ordered Ga0.4Al0.6Sb (Imm2, orthorhombic), neutral aluminum antisite on the gallium site (Al_Ga), 30-atom cell, chemical potentials of the pure elements by DFT-r2SCAN → ΔE_f -0.05 eV
CdHgAsI (R3m, rhombohedral), (11-20) surface, 4.6 Å thick layer by DFT-PBE → surface energy 0.08 J/m2
NbW3Se8 (Pmm2, orthorhombic), neutral selenium-site vacancy (V_Se) (site 1 of 4), cell size N_atoms = 24 by r2SCAN+D3(BJ) → mean radial shift ⟨Δr⟩ of the defect's first neighbours (negative if inward) -0.059 Å, maximum host-atom displacement 0.080 Å
TiTaNbC3 (Imm2, orthorhombic) by DFT-PBEsol → atomic volume 10.6 Å³ per atom
NaAg3Li4S4 (P-43m, cubic) by DFT-PBE → m_e* 0.20 mₑ
Li16TaNbP8O (R3, rhombohedral), neutral lithium-site vacancy (V_Li) (site 3 of 8), 27-atom cell, chemical potentials of the pure elements by PET-OMat-S+D3(BJ) (machine-learned potential) → ΔE_f 2.23 eV
VCr2AlO6 (R3, rhombohedral), tin-on-aluminum substitution (Sn_Al), substitution level 1/4 by DFT-PBE (remark: not the ground state) → lattice constant a 5.041 Å, c-axis length 13.67 Å, ⟨d⟩ from the doped site to its 6 NNs 2.084 Å, volumetric strain based on volume per atom 3.103 %
Li9Bi2Sb (Immm, orthorhombic) by DFT-PBE (remark: doubtful) → m_e* 0.33 mₑ
ordered Sn0.5Ge0.5O2 (Pmn2_1, orthorhombic) by DFT-HSE06 → calculated max. energy gap near E_F 2.505 eV, calculated energy gap between occupied and unoccupied states 2.505 eV
zincblende beryllium telluride by PBE0@PBE → calculated E_g 3.23 eV; vs expt.: band gap = 2.7 eV (zincblende)
TaNbN (P3m1, trigonal) by BLYP → near-Fermi-level density of states (DOS, window half-width ≈ 0.2 eV) 0.384 states/eV per atom, average Fermi velocity 6.372 10⁵ m/s
rutile chromium(IV) oxide by PET-OMat-S (machine-learned potential) → atomic volume 10.0 Å³ per atom; vs expt.: volume = 9.50 Å³/atom (diffraction)
rocksalt magnesium monosulfide, (110) surface, 14.6 Å thick layer by DFT-PBEsol → surface energy 1.03 J/m2
Ag2CuSn (Pmn21), (100) surface, 9.2 Å film by DFT-PBEsol → surface energy 0.81 J/m2
Rb2Cs2Se3S3 (Cm, monoclinic) by PBE0@PBE → calculated E_g 2.64 eV
zincblende indium monoantimonide, (110) surface, 18.8 Å thick layer by DFT-PBE → valence band maximum below the vacuum level 4.49 eV; vs expt.: ionisation energy = 4.84 eV (single crystal, (110) face, 1x1 surface)
Ge2Sn (P-3m1), neutral Ge vacancy (next to 3 Ge and 1 Sn), 24-atom cell by DFT-PBE → near-Fermi-level density of states (DOS, window half-width ≈ 0.4 eV) 0.314 states/eV per atom
Ca2SbCl (P3m1, trigonal) by DFT-PBEsol → bulk modulus B 30 GPa
Ge11C (P3m1, trigonal), neutral germanium-site vacancy (V_Ge) (site 11 of 11), cell size N_atoms = 36 by DFT-PBE → mean radial shift ⟨Δr⟩ of the defect's first neighbours (negative if inward) -0.468 Å, maximum host-atom displacement 0.472 Å
Cd4Te2SeS (P-42m, tetragonal) by Stillinger-Weber (force field) → bulk modulus B 48 GPa
aluminium nitride (AlN) (F-43m, cubic), (110) surface, 9.3 Å thick layer by HSE06@PBE → calculated E_g 3.93 eV; vs expt.: bulk AlN (zinc blende, F-43m): band gap = 5.34 eV (indirect)
3R-indium(II) selenide, free-standing 2D crystal, 3-layer by r2SCAN+D3(BJ) → ⟨d_NN⟩ 2.645 Å, separation of the outermost nuclei along the surface normal 22.24 Å, mean spacing of neighbouring layers 8.459 Å
ordered Hf0.5Ti0.5N (Pmmn, orthorhombic) by DFT-PBE → atomic volume 10.7 Å³ per atom
niobium digermanide (NbGe2) (P6_222, hexagonal) by DFT-PBE → near-Fermi-level density of states (DOS, window half-width ≈ 0.4 eV) 0.354 states/eV per atom
Hf3Co2Si3 (Cmcm, orthorhombic) by DFT-PBEsol → atomic volume 14.8 Å³ per atom
2H-SiC (P63mc), P substituting for Si, 1 in 18 by DFT-PBE → ΔE_sub 2.40 eV
Ta2WMoSi8 (Cmm2), (010) surface, 8.0 Å film by PET-OMat-S (machine-learned potential) → surface energy 2.06 J/m2
Pb3Sn3S3TeSe2 (Cm, monoclinic) by r2SCAN+rVV10 (remark: doubtful) → orientationally averaged effective hole mass (harmonic average) 0.145 mₑ
IrPtGeSi (Pmn21), (100) surface, 10.8 Å film by DFT-PBEsol → surface energy 1.95 J/m2
Sn2CGe (P-4m2, tetragonal), phosphorus-on-germanium substitution (P_Ge), substitution level 1/8 by DFT-PBE → lattice constant a 3.966 Å, c-axis length 5.720 Å, ⟨d⟩ from the doped site to its 4 NNs 2.584 Å, volumetric strain based on volume per atom -0.405 %
boron nitride (BN) (Fmm2, orthorhombic) by DFT (LDA) → atomic volume 8.8 Å³ per atom; vs expt.: BN (F-43m): volume = 5.91 Å³/atom (diffraction)
Sc2In2AlN5 (Imm2, orthorhombic) by DFT (LDA) (remark: doubtful) → m_e* 0.19 mₑ